When Lu1 O4 W1 (space group I4₁/a, tetragonal) is calculated with HSE, the calculated lowest direct bandgap is 1.81 eV.

When Ag1 Cl8 Mn2 Tl3 (space group P3̄m1, trigonal) is calculated with r²SCAN+U+rVV10, the calculated lowest direct bandgap is 3.36 eV and the calculated band gap including spin-orbit coupling is 2.92 eV.

We ran HSE on CsAgPuBr5 (space group C2/c) and found that its calculated lowest direct bandgap is 3.19 eV.

When GeSi2O6 (space group C2/c) is calculated with HSE, the calculated lowest direct bandgap is 6.82 eV and the calculated band gap including spin-orbit coupling is 6.63 eV.

We ran r²SCAN on F3 La1 (space group P6₃/mmc, hexagonal) and found that its calculated lowest direct bandgap is 6.84 eV. When F3 La1 (P-3c1) is measured, the optical gap is 10.1 eV (295 K, synchrotron VUV absorption edge).

When B1 Cs3 S3 (space group P2₁/c, monoclinic) is calculated with HSE, the calculated lowest direct bandgap is 3.53 eV and the calculated band gap including spin-orbit coupling is 3.51 eV.

We ran r²SCAN+U on Cu2 F6 Ni1 (space group C2/c, monoclinic) and found that its calculated lowest direct bandgap is 2.85 eV.

We ran HSE on Cs2LiBi (space group Cmcm) and found that its calculated lowest direct bandgap is 1.14 eV, its calculated band gap including spin-orbit coupling is 0.75 eV and its calculated smallest same-k valence-to-conduction gap with SOC is 0.86 eV.

We ran HSE on Mg1 Na2 O4 Rh1 (space group P2/m, monoclinic) and found that its calculated lowest direct bandgap is 1.16 eV.

We ran r²SCAN+rVV10 on Al1 Bi1 K2 Te4 (space group I4̄2m, tetragonal) and found that its calculated lowest direct bandgap is 1.63 eV and its calculated band gap including spin-orbit coupling is 0.55 eV.

We ran HSE on C₉H₁₆B₁₀N₂ (space group P1̄, triclinic) and found that its calculated lowest direct bandgap is 4.79 eV and its calculated band gap including spin-orbit coupling is 4.77 eV.

We ran HSE on Ca1 Cr1 La1 Mn1 O6 (space group Pc, monoclinic) and found that its calculated lowest direct bandgap is 3.27 eV.